First-principles data

According to PBEsol, ZrSn2O (space group Cmmm) has a volume per atom of 19.6 Å^3/atom.
According to SCAN, tetragonal ordered Hf₀.₇₅Ti₀.₂₅O₂ (space group P4̄m2, No. 115) (remark: doubtful: it includes the strain energy of another functional's geometry) has a ΔE_f of -3.71 eV per atom.
At the PBE level, rhombohedral SiO₂ (space group R32, No. 155) (remark: without LO-TO splitting) shows a highest optical phonon frequency at Γ of 1123 1/cm. In experiments on SiO2 (rutile (stishovite), P42/mnm), the highest zone-centre phonon is 967 cm⁻¹ (Raman scattering).
At the GW (G₀W₀@PBE) level, half-Heusler SnPtTi (+1.5% biaxial strain in the (001) plane) shows a calculated bandgap energy of 0.94 eV.
At the PBEsol level, WZ AlAs (+1.2% biaxial strain in the (10-10) plane) shows a volume per atom of 23.3 Å^3/atom. In the lab, unstrained AlAs (F-43m) shows a volume of 22.67 Å³/atom (diffraction).
At the PBE level, trigonal Ga₃NP₂ (space group P3m1, No. 156) shows a ΔE_f of -0.19 eV per atom.
According to PBEsol, cubic MnZn₃ intermetallic (space group Pm3̄m, No. 221) (remark: not the ground state; without LO-TO splitting) has a highest optical phonon frequency at Γ of 246 1/cm.
At the rev-vdW-DF2 level, hexagonal NbMoS₄ (niobium molybdenum sulfide) (space group P6̄m2, No. 187) shows a volume per atom of 18.5 Å^3/atom.